Calculated properties

- CoGeTe [Pbca]: HSE06 average volume per atom 17 Å³/atom
- PRbS$_{3}$ [Immm]: HSE06 unit-cell parameter a 7.119 Å, b lattice parameter 8.920 Å, unit cell dimension c 9.426 Å; vs measured: a = 6.953 Å (single crystal, 223 K, single-crystal X-ray diffraction, on the paper's own axes)
- Pb$_{3}$RuSn$_{5}$ [P-62m]: r²SCAN+SOC mean density of states in a window of roughly ±0.4 eV centred on E$_{F}$ 0.543 states/eV per atom
- Ca2Ir3PdGe4 [P-4m2]: PBEsol mean density of states in a window of roughly ±0.4 eV centred on E$_{F}$ 0.510 states/eV per atom
- Ge$_{4}$MoSi$_{4}$W$_{3}$ [Immm]: PBEsol formation energy -0.3 eV/atom
- AlCoNiAg [Pmmm]: MACE-MPA-0 (machine-learned potential) average volume per atom 13 Å³/atom
- TbIr2B2 [Fddd], (010) surface, 9.2 Å film: PBEsol surface formation energy 2.1 J m⁻²
- gallium oxide [R3m], $\mathrm{Si_{Ga}}$ (5-fold site), 1 out of 14: HSE06 calculated width of the largest electronic gap close to E$_{F}$ 3.425 eV, calculated HOMO-LUMO gap 0.000 eV; vs measured: undoped Ga2O3 (C2/m): band gap = 4.85 eV (300 K)
- Al$_{16}$Pt$_{7}$Ti$_{6}$ [Fm-3m], $\mathrm{In_{Al}}$ (13-fold site), 1 out of 16: LDA mean density of states in a window of roughly ±0.4 eV centred on E$_{F}$ 0.347 states/eV per atom
- MnFe4Co2 [R3m], Zn substituting for Co (site 1 of 2), 25% Zn: r2SCAN mean density of states in a window of roughly ±0.4 eV centred on E$_{F}$ 0.747 states/eV per atom, spin polarisation in the vicinity of the Fermi level -59.27 %, net μ$_{spin}$ per cell 34.9 μ_B, maximum local spin moment 3.506 μ_B
- TiAgIn [C2/m], (100) surface, 14.3 Å film: PBEsol work function Φ 4.2 eV
- As$_{7}$SbSc$_{10}$Se$_{2}$ [Pm]: HSE06 average volume per atom 21 Å³/atom